zinc-blende InP (F-43m), +2% biaxial strain in the (001) plane
functional: PBE+D3(BJ)
remark: without LO-TO splitting
maximum zone-center phonon frequency (no LO-TO splitting): 293 cm-1
lab value: unstrained InP (zinc blende (B3), F-43m): highest zone-centre phonon 306.9 cm⁻¹ (confocal micro-Raman)

Sn2Si3CGe4 (R3m), (0001)-plane biaxial strain: +3%, cell clamped out of plane
functional: PET-OMAD-S (machine-learned potential)
strain-induced change in total energy: 19.69 meV/atom
⟨σ∥⟩ (tension positive): 4.587 GPa

TaNb5N6 (P-62m), (0001) in-plane biaxial strain of -0.8%
functional: DFT-LDA
mean atomic volume: 10.4 A^3/atom

TiCrN (P3m1), on the lattice of TiWN
functional: GGA-PBE
remark: doubtful
mean density of states in a window of roughly ±0.2 eV centred on EF: 0.508 states/eV per atom
mean carrier speed at the Fermi energy: 3.094 10⁵ m/s

LaScAl2O6 (P-3m1)
functional: rSCAN
calculated energy band gap: 4.12 eV

CoMnV2O7 (C2), uniaxial strain ∥ [010]: +3%
functional: GGA-PBEsol
mean atomic volume: 11.9 A^3/atom

HfMoS5 (I4mm), external pressure of 1 GPa
functional: GGA-PBE
a-axis lattice constant: 6.464 Å
c: 11.49 Å
mass density: 3.007 g/cm3
average nearest-neighbour interatomic distance: 2.281 Å
shortest S–X distance (X in the first shell): 2.207 Å
longest S–neighbour distance in the first coordination sphere: 2.424 Å

antifluorite beryllium carbide, (110)-plane biaxial strain: +2.4%, cell clamped out of plane
functional: GGA-PBEsol
low-frequency dielectric constant: 16.0

TaWMoAs3 (P3m1)
functional: PET-OMAD-S (machine-learned potential)
incompressibility: 190 GPa

Sc2GaAlO6 (R3)
functional: GGA-PBE
a-axis lattice constant: 5.147 Å
c: 13.89 Å
mass density: 4.417 g/cm3
average nearest-neighbour interatomic distance: 1.963 Å

Al6Te3SeS2, atomically thin sheet
functional: HSE06@PBE
calculated smallest valence-to-conduction band gap at the same k-point: 2.405 eV

Ti4PdPt3Sn4 (P-43m), +4.5% shear deformation between [110] and [001]
functional: SCAN
directionally averaged hole effective mass (harmonic mean): 0.735 mₑ